{"formula": "Cu2CrGeSe4", "sg": "I-42m", "case": "+3% biaxial strain in the (001) plane", "xc": "CHGNet 0.3.0 (machine-learned potential)", "volume per atom [Å³/atom]": 23.0}
{"formula": "SmAuO2", "sg": "R-3m, #166", "xc": "PBEsol", "volume per atom [Å³/atom]": 17.2}
{"formula": "Ca2ZnNSb", "sg": "P21/m", "xc": "HSE06", "volume per atom [Å³/atom]": 22.1}
{"formula": "chalcopyrite copper gallium telluride", "case": "+1.5% uniaxial deformation along [100]", "xc": "r2SCAN", "volume per atom [Å³/atom]": 27.5}
{"formula": "tellurium tetraiodide", "sg": "I41/amd, #141", "case": "+0.75% uniaxial deformation along [001]", "xc": "PET-MAD-S 1.6+D3(BJ) (machine-learned potential)", "volume per atom [Å³/atom]": 42.1}
{"formula": "C14H10N4O4", "sg": "P-1, #2", "case": "under 0.5 GPa pressure", "xc": "r²SCAN+D3(BJ)", "volume per atom [Å³/atom]": 9.7, "expt.": "C14H10N4O4 (P-1) at ambient pressure: volume = 10.53 Å³/atom (298 K, diffraction)"}
{"formula": "NaAuTe2", "sg": "C2/m, #12", "case": "(001) in-plane biaxial strain of +2%", "xc": "SOGGA", "volume per atom [Å³/atom]": 31.4}
{"formula": "PbMg4S3Se2", "sg": "I4mm, #107", "xc": "r2SCAN", "volume per atom [Å³/atom]": 21.8}
{"formula": "alpha-molybdenum monoboride", "case": "+2% uniaxial deformation along [001]", "xc": "r2SCAN", "volume per atom [Å³/atom]": 10.4, "expt.": "unstrained MoB (I41/amd): volume = 10.23 Å³/atom (diffraction)"}
{"formula": "In2O3", "sg": "C2/m", "case": "at 8 GPa", "xc": "PBEsol", "volume per atom [Å³/atom]": 11.8, "expt.": "In2O3 (R-3c) at ambient pressure: volume = 12.61 Å³/atom (diffraction)"}
{"formula": "cubic Laves phase ZrCo2", "xc": "r2SCAN", "volume per atom [Å³/atom]": 13.3, "expt.": "volume = 13.89 Å³/atom (diffraction)"}
{"formula": "SrCaCu2As2", "sg": "P-3m1", "case": "-1.5% uniaxial strain along [0001]", "xc": "PBEsol", "volume per atom [Å³/atom]": 20.2}
{"formula": "PbZnSbF", "sg": "P4/nmm, #129", "xc": "SevenNet-0 (machine-learned potential)", "volume per atom [Å³/atom]": 22.0}
{"formula": "MoMnIrGe", "sg": "F-43m, #216", "xc": "rev-vdW-DF2", "remark": "doubtful", "volume per atom [Å³/atom]": 14.0}
{"formula": "B2Cl3I3", "sg": "P-6, #174", "case": "under 1 GPa pressure", "xc": "HSE06+D3", "volume per atom [Å³/atom]": 32.8}
{"formula": "CS14", "sg": "R-3m, #166", "case": "under 0.5 GPa pressure", "xc": "rev-vdW-DF2", "volume per atom [Å³/atom]": 24.1, "expt.": "CS14 (R-3m) at ambient pressure: volume = 25.30 Å³/atom (diffraction)"}